Computed values

DFT (r2SCAN) predicts that SrB2O4 (P21/c) has a heat of formation of -2.92 eV/atom.
r2SCAN+U gives monoclinic NaVSi2O6 (C2/c) a heat of formation of -2.88 eV/atom.
DFT (r2SCAN) gives LiYSiO4 (Pnma) a heat of formation of -3.25 eV/atom.
r2SCAN+U+rVV10 predicts that RbVCl3 (P63/mmc) has a heat of formation of -1.93 eV/atom.
DFT (r2SCAN) predicts that tetragonal Na2SnF6 (P4_2/mnm) has a heat of formation of -2.94 eV/atom.
DFT (r2SCAN) predicts that Mo3P (I-42m) has a heat of formation of -0.36 eV/atom.
DFT (r2SCAN) predicts that monoclinic La3Ga5NbO14 (C2) has a heat of formation of -2.75 eV/atom.
DFT (r2SCAN) predicts that tetragonal TiGeO4 (I-4m2) has a heat of formation of -2.52 eV/atom.
DFT (r2SCAN) predicts that orthorhombic CaMg3O4 (Cmmm) has a heat of formation of -2.94 eV/atom.
r2SCAN+U predicts that orthorhombic BaMn2O3 (Immm) has a heat of formation of -2.31 eV/atom.
r2SCAN+rVV10 gives monoclinic Eu2GeSe4 (P2_1) a heat of formation of -1.46 eV/atom.
r2SCAN+rVV10 gives Be2(BO3)(OH)·H2O (P1) a heat of formation of -2.16 eV/atom.
DFT (r2SCAN) predicts that tetragonal BaAu2F8 (I-4) has a heat of formation of -2.10 eV/atom.
DFT (r2SCAN) gives RbSm2CuS4 (Cmcm) a heat of formation of -1.91 eV/atom.
r2SCAN+rVV10 gives tetragonal Mg2Cd3Se5 (I-4m2) a heat of formation of -1.01 eV/atom.
DFT (r2SCAN) gives orthorhombic SrLaAl3O7 (Cmm2) a heat of formation of -3.44 eV/atom.
DFT (r2SCAN) gives Cu2InF6 (Pnnm) a heat of formation of -2.08 eV/atom.
DFT (r2SCAN) predicts that tetragonal SrRu2As2 (I4/mmm) has a heat of formation of -0.77 eV/atom.
DFT (r2SCAN) gives cubic NaPd3O4 (Pm-3n) a heat of formation of -0.89 eV/atom.
DFT (r2SCAN) gives CdSiN2 (Pna21) a heat of formation of -0.73 eV/atom.
DFT (r2SCAN) predicts that rhombohedral LiPF6 (R-3) has a heat of formation of -2.96 eV/atom. As measured, it has a formation enthalpy of -2296 kJ/mol, or -2.975 eV/atom (298.15 K).
r2SCAN+rVV10 gives hexagonal SrAs (P-62m) a heat of formation of -1.30 eV/atom.
DFT (r2SCAN) predicts that Ag2HgSiSe2S2 (Fmm2) has a heat of formation of -0.36 eV/atom.
DFT (r2SCAN) predicts that triclinic Cs2Li2TiO4 (P-1) has a heat of formation of -2.43 eV/atom.
r2SCAN+rVV10 gives laitakarite (Bi4Se3) a heat of formation of -0.31 eV/atom.
DFT (r2SCAN) gives trigonal Na2GeTeO6 (P-31c) a heat of formation of -1.69 eV/atom.
r2SCAN+rVV10 predicts that LiHgPO4 (P-421m) has a heat of formation of -1.98 eV/atom.
r2SCAN+U predicts that monoclinic Y2MnFeO6 (P2_1/c) has a heat of formation of -2.94 eV/atom.
r2SCAN+rVV10 predicts that rhombohedral BiSiTe3 (R-3) has a heat of formation of -0.22 eV/atom.
DFT (r2SCAN) predicts that cubic Mg6ZrO8 (Fm-3m) has a heat of formation of -2.99 eV/atom.
DFT (r2SCAN) gives SnB2O3F2 (P31m) a heat of formation of -2.52 eV/atom.
DFT (r2SCAN) gives MgB7 (Imma) a heat of formation of -0.16 eV/atom.